1. BiCrS₂Br₂ in Pmm2, no. 25, 2D form, 2 ML: rev-vdW-DF2 (remark: doubtful) work function 6.13 eV
2. VReB4 in P-6m2, (11-20) surface, 8.6 Å film: PBEsol work function 4.55 eV
3. HfZr2TaS8, sheet: PBE work function 5.29 eV
4. YScInN3 in C2/m, (100) surface, 4.9 Å film: r2SCAN work function 2.94 eV
5. In (indium), thin (100)-oriented layer, thickness ~8 Å, Al replacing the outermost In atoms: PBE work function 4.23 eV
6. CrSiTe₃ (chromium silicon telluride), point defect Ag_Cr in a sheet, 1 out of 6: r2SCAN work function 5.19 eV
7. HfTi₂N₃(110) in I4/mmm, no. 139, film 6.5 angstroms in thickness: PBE work function 2.58 eV
8. BaCo₂As₂(101) in I4/mmm, no. 139, film 7.3 angstroms in thickness: PBE work function 3.75 eV
9. TiMoN(110) in I4₁md, no. 109, film 7.4 angstroms in thickness: PBEsol work function 3.56 eV
10. TiS (titanium monosulfide) in P-6m2, no. 187, (11-20) facet, film 8.1 angstroms in thickness: r2SCAN work function 3.55 eV
11. rock-salt tin carbide(001), film 11.9 angstroms in thickness: PBEsol work function 4.26 eV
12. InSe (indium monoselenide) in Pnnm, no. 58, (010) facet, film 5.5 angstroms in thickness: PBE work function 4.55 eV; vs observed: InSe (R3m): work function 4.5 eV ((001) face, XPS secondary-electron cutoff)
13. pyrite-type palladium diselenide(001), film 9.3 angstroms in thickness: PBE work function 4.81 eV; vs observed: PdSe2 (puckered pentagonal layered, Pbca): work function 4.88 eV (film, 20 layers, Kelvin probe force microscopy)
14. LaIr2Si2 in I4/mmm, (100) surface, 4.1 Å film: r2SCAN work function 4.09 eV
15. PdPtTe2 in P-3m1, (11-20) surface, 4.2 Å film: PBE work function 4.19 eV
16. NaBi, thin (110)-oriented layer, ~12 Å slab cut parallel to the {100} planes of the cubic parent structure: PW91 work function 3.20 eV
17. MoRuGe2 in P21, (100) surface, 9.8 Å film: PBEsol work function 4.63 eV
18. RuCoGeSi, thin (100)-oriented layer, thickness ≈ 14 Å, indices referred to the ordered cell, Sn substituted for the outermost Ge: r2SCAN (remark: doubtful) work function 4.24 eV
19. PdNi(11-20) in R-3m, no. 166, film 5.4 angstroms in thickness: PBE work function 4.70 eV
20. Ta in Im-3m, (001) surface, 14.8 Å film: rVV10 work function 4.18 eV; vs observed: work function 4.15 eV (single crystal, (001) face)
21. MnP-type platinum monogermanide(100), film 11.5 angstroms in thickness: PBEsol work function 4.86 eV
22. rhombohedral antimony(11-20), film 8.7 angstroms in thickness: PBE work function 4.31 eV; vs observed: Sb (R-3m): work function 4.55 eV (polycrystal, preferred literature value)
23. ZrWC₂(11-20) in P-6m2, no. 187, film 6.2 angstroms in thickness: r2SCAN+SOC work function 3.79 eV
24. LaBi (lanthanum bismuthide), thin (001)-oriented layer, thickness ~10 Å, Y replacing the outermost La atoms: PBE work function 3.94 eV